DFT results

| Compound | Space group | System | Functional | Remark | Result | measured |
|---|---|---|---|---|---|---|
| ScGe<sub>2</sub>SbTe<sub>5</sub> | P3m1 | Hg incorporated on the Sb sublattice, 1 in 4 | rev-vdW-DF2 | - | theoretical maximum bandgap in the neighbourhood of the Fermi energy 0.425 eV; theoretical energy gap between occupied and unoccupied states 0.000 eV | - |
| WTe2 | - | Nb substituting for W in a sheet, 1 in 12 | PBEsol | - | theoretical maximum bandgap in the neighbourhood of the Fermi energy 1.166 eV; theoretical energy gap between occupied and unoccupied states 0.000 eV | - |
| Al<sub>3</sub>GaO<sub>6</sub> | Cm | neutral O vacancy (site 2 of 6), 40-atom cell | PBE+D3 | - | theoretical maximum bandgap in the neighbourhood of the Fermi energy 2.969 eV; theoretical energy gap between occupied and unoccupied states 2.969 eV | Al3GaO6 (alloy, R-3c): band gap 7.88 eV (film, XPS energy-loss onset) |
| KLaHf<sub>2</sub>O<sub>6</sub> | I-42m | neutral La on the Hf site, 40-atom cell | r2SCAN | - | theoretical maximum bandgap in the neighbourhood of the Fermi energy 4.437 eV; theoretical energy gap between occupied and unoccupied states 0.000 eV | - |
| MnNiF<sub>4</sub> | Cmmm | neutral Mn vacancy, 24-atom cell | r²SCAN+rVV10 | - | theoretical maximum bandgap in the neighbourhood of the Fermi energy 1.757 eV; theoretical energy gap between occupied and unoccupied states 0.084 eV | - |
| Al₂GaInO₆ | R3 | neutral vacant Al site (Vac_Al) (site 2 of 2), 40-atom supercell | PBE | - | theoretical maximum bandgap in the neighbourhood of the Fermi energy 2.430 eV; theoretical energy gap between occupied and unoccupied states 0.052 eV | - |
| RbCl | R-3m | Ba substituting for Rb, under +1% of biaxial strain in the (111) plane, 25% Ba | PBE0 | doubtful: the moment doesn't fit the electron count, so bands are partly filled on this k-mesh | theoretical maximum bandgap in the neighbourhood of the Fermi energy 5.577 eV; theoretical energy gap between occupied and unoccupied states 0.000 eV; M<sub>tot</sub> per cell 0.852 μB; maximum spin magnetic moment on a single atom 0.270 μB | undoped RbCl (rocksalt, Fm-3m): band gap 8.2 eV (80 K, direct, Γ15(3/2)-Γ1 interband threshold, optical absorption) |
| double perovskite Ba<sub>2</sub>ScNbO<sub>6</sub> | - | K incorporated on the Ba sublattice, 1 in 6 | LDA | - | theoretical maximum bandgap in the neighbourhood of the Fermi energy 2.727 eV; theoretical energy gap between occupied and unoccupied states 0.000 eV | - |
| GeSi<sub>2</sub>N<sub>4</sub> | Pm | neutral N vacancy (site 5 of 8), 28-atom cell | RPBE | - | theoretical maximum bandgap in the neighbourhood of the Fermi energy 1.340 eV; theoretical energy gap between occupied and unoccupied states 0.000 eV | - |
| B4 magnesium oxide | - | N incorporated on the O sublattice, 6.25% N | HSE06 | doubtful | theoretical maximum bandgap in the neighbourhood of the Fermi energy 2.609 eV | undoped MgO (Fm-3m): band gap 7.8 eV (direct) |
| tetragonal silver indium selenide | - | - | HSE06 | - | theoretical maximum bandgap in the neighbourhood of the Fermi energy 0.807 eV; theoretical energy gap between occupied and unoccupied states 0.807 eV | band gap 1.18 eV |
| Mg2BeZn2S5 | R3m | - | PBE | - | theoretical maximum bandgap in the neighbourhood of the Fermi energy 2.854 eV; theoretical energy gap between occupied and unoccupied states 2.854 eV | - |
| BP | I-4m2 | neutral P-on-B antisite, under +1.6% of biaxial strain in the (001) plane, 32-atom cell | GFN1-xTB (tight binding) | - | theoretical maximum bandgap in the neighbourhood of the Fermi energy 0.708 eV; theoretical energy gap between occupied and unoccupied states 0.000 eV | undoped BP (adamantine, F-43m): band gap 2.0 eV (300 K) |
| Sr3AsBr3 | Pm-3m | - | rVV10 | - | theoretical maximum bandgap in the neighbourhood of the Fermi energy 1.394 eV; theoretical energy gap between occupied and unoccupied states 1.394 eV | - |
| phenacite-type germanium nitride | - | - | HSE06@PBE | - | theoretical maximum bandgap in the neighbourhood of the Fermi energy 3.421 eV; theoretical energy gap between occupied and unoccupied states 3.421 eV | - |
| In<sub>2</sub>GaAlO<sub>6</sub> | P-6m2 | neutral Al on the In site, 30-atom cell | HSE06@PBE | - | theoretical maximum bandgap in the neighbourhood of the Fermi energy 3.420 eV; theoretical energy gap between occupied and unoccupied states 3.420 eV | - |